Task: estimate the r2SCAN+D3(BJ) result for K4SeSO6 (P3m1).
Answer: mean atomic volume 18 Å³/atom

Task: estimate the DFT-r2SCAN result for MgTiIrPt (I-4m2).
Answer: mean atomic volume 15 Å³/atom

Q: What does DFT-PBEsol give for ZrTi2WC4 (R3m)?
A: The frequency of the lowest Γ-point optical mode (negative values denote imaginary frequencies) is 102.2 1/cm, the phonon contribution to the basal-plane electrical resistivity at 300 K is 42.92 micro-ohm cm, the phonon-induced electrical resistivity in the c direction at 300 K is 31.83 micro-ohm cm, the e-ph coupling constant is 0.763 and the electronic MFP λ_e (T = 300 K) is 5.557 nm.

Task: estimate the DFT (LDA) result for CaMg5N2Bi2 (I4/mmm).
Answer: polycrystalline shear wave velocity 3.226 km/s and elastic Debye temperature θ_D 410.1 K

Q: What does LAK give for Ga3CoLa (I4mm)?
A: The mean atomic volume is 20 Å³/atom.

Q: What does DFT-HSE06 give for Ni4BC (P4/mmm) (on the lattice of Ag4BC)?
A: The frequency of the lowest Γ-point optical mode (negative values denote imaginary frequencies) is -336.0 1/cm.

Q: What does DFT-PBEsol give for YCaSeS (R3m) (shear strain of +2.4% between the [0001] and [1-100] directions) (remark: without LO-TO splitting)?
A: The highest Γ-point phonon frequency is 292 1/cm.

Task: estimate the HSE03 result for ordered Ta0.75Nb1.25Mo (I4/mmm).
Answer: electronic DOS in a window of about ±0.4 eV centered on the Fermi energy 0.832 states/eV per atom and energy relative to the composition-weighted average of Ta2Mo and Nb2Mo in their P4/mmm forms 0.805 meV per atom

Q: What does DFT-HSE06 give for Au2Ba (P6/mmm) (remark: doubtful)?
A: The average v_F is 8.261 10⁵ m/s.

Task: estimate the DFT-HSE06 result for Ga3AgCa (I-4m2).
Answer: theoretical E_gap 0.0 eV

Task: estimate the DFT-r2SCAN result for AgGaSe2O8 (C2/m).
Answer: theoretical density 4.820 g/cm3, average distance from each atom to its closest neighbor 1.732 angstrom, unit cell dimension a 8.142 angstrom, cell parameter along the b axis 5.402 angstrom, β (conventional cell) 92.48 degrees and mean distance d_avg of the 6 nearest atoms from the Ga site 1.970 angstrom

Task: estimate the PET-OMAD-S (machine-learned potential) result for AlGaBeSe4 (I-4).
Answer: elastic stiffness constant C44 40.77 GPa, Voigt-Reuss-Hill Poisson ratio ν_VRH 0.242, aggregate compressional wave velocity V_P 4.401 km/s, polycrystalline shear wave velocity 2.569 km/s and elastic Debye temperature θ_D 302.9 K

Task: estimate the PET-OMat-S (machine-learned potential) result for Ac2Cs2SeS3 (Pm).
Answer: E_f -1.9 eV/atom

Q: What does DFT-HSE06 give for BiHg2Ba4AsSb2 (Pm)?
A: The mean atomic volume is 37 Å³/atom.

Task: estimate the DFT-r2SCAN result for Ba2N (dibarium nitride) (P4/nmm) (remark: without LO-TO splitting).
Answer: highest Γ-point phonon frequency 490 1/cm

Q: What does DFT-HSE06 give for L21 SnFe2Ti?
A: The E_f is 0.1 eV/atom.

Task: estimate the DFT-r2SCAN result for Pd4PtNiMg6 (I4/mmm) (under uniaxial strain of +1.6% in the [001] direction).
Answer: electronic DOS in a window of about ±0.4 eV centered on the Fermi energy 0.284 states/eV per atom, E_strained − E_unstrained 0.777 meV per atom and longitudinal stress in uniaxial tension (+) or compression (−) 1.071 GPa

Task: estimate the HSE06+D3 result for H2HgNCl (Pmma) (under uniaxial strain of +0.5% in the [010] direction).
Answer: frequency of the lowest Γ-point optical mode (negative values denote imaginary frequencies) 38.44 1/cm

Q: What does DFT-r2SCAN give for Ta3Ir (Pm-3n)?
A: The mean atomic volume is 17 Å³/atom.

Q: What does DFT-r2SCAN give for Cu5RhPt2 (I4/mmm)?
A: The phonon contribution to the basal-plane electrical resistivity at 300 K is 11.72 micro-ohm cm, the phonon-induced electrical resistivity in the c direction at 300 K is 9.357 micro-ohm cm, the e-ph coupling constant is 0.280 and the electronic MFP λ_e (T = 300 K) is 8.914 nm.

Q: What does DFT-PBEsol give for TaIrSi (F-43m)?
A: The isotropic shear modulus μ (Hill approximation) is 89.11 GPa, the Young's modulus E in the Hill approximation is 236.6 GPa, the elastic stiffness constant C11 is 315.2 GPa, the elastic stiffness constant C12 is 185.8 GPa and the elastic stiffness constant C44 is 110.4 GPa.

Task: estimate the DFT-r2SCAN result for Be4CsP3 (P4/mmm) (+2% axial strain along [100] at fixed cross-section).
Answer: theoretical smallest direct gap 1.016 eV

Q: What does DFT-PBEsol give for InSnRbBr2Cl4 (C2)?
A: The mean high-frequency relative permittivity is 3.257 and the long-wavelength index of refraction (isotropic average) is 1.805.

Q: What does DFT-PBEsol give for OsLiF6 (R-3) (remark: without LO-TO splitting)?
A: The highest Γ-point phonon frequency is 681 1/cm.

Q: What does DFT-r2SCAN give for WScN3 (P21/m)?
A: The ε_s is 20.

Task: estimate the revPBE0 result for Mg3Pb4Se2Te5 (R3m).
Answer: mean atomic volume 39 Å³/atom

Q: What does PET-OMat-S (machine-learned potential) give for filled β-cristobalite-type TaCsN2?
A: The E_f is -1.0 eV/atom.

Q: What does DFT-r2SCAN give for AlB3P2Sb2 (Cmm2)?
A: The mean atomic volume is 17 Å³/atom.

Task: estimate the DFT-PBEsol result for Zn2Ge2P3Sb (C2) (under uniaxial strain of -3.6% in the [010] direction).
Answer: mean atomic volume 21 Å³/atom

Measurements on ReB2 (P63/mmc) find a volume of 9.08 Å³/atom (diffraction).
Q: What does rev-vdW-DF2 give for ReB2 (rhenium diboride) (R-3m)?
A: The mean atomic volume is 9 Å³/atom.

Task: estimate the PET-MAD-S 1.6 (machine-learned potential) result for Co2CaSi2 (I4/mmm) (remark: without LO-TO splitting).
Answer: highest Γ-point phonon frequency 391 1/cm

Task: estimate the DFT (LDA) result for SiGe4C (P3m1).
Answer: mean atomic volume 18 Å³/atom